DFT results

compound	symmetry	case	experiment	functional	calculated band-gap energy [eV]
KBiSn₂O₆	Amm2, No. 38	at a pressure of 8 GPa	-	PBE0@PBE	4.44
WAlN₂	P3m1, No. 156	-	-	PW91	0.00
ordered Ge₀.₅Si₀.₅C	P3m1, No. 156	-	-	WC	1.61
LiInO2	I41/amd	at 10 GPa	LiInO2 (I41/amd): optical gap = 4.0 eV (from a Tauc plot, at an unstated temperature, by diffuse reflectance, on a powder)	HSE06@PBE	3.66
Mg2Zr3O8	P63mc	-	-	PBE0	6.43
Zn₂HfSnO₆	R3, No. 146	(0001)-plane biaxial strain: +2%	-	LDA	2.48
WRuP₂	Pmn2₁, No. 31	sheared by +3% between the [100] and [001] axes	-	PBE	0.00
HfNbCN	R3m, No. 160	-	-	PBE	0.00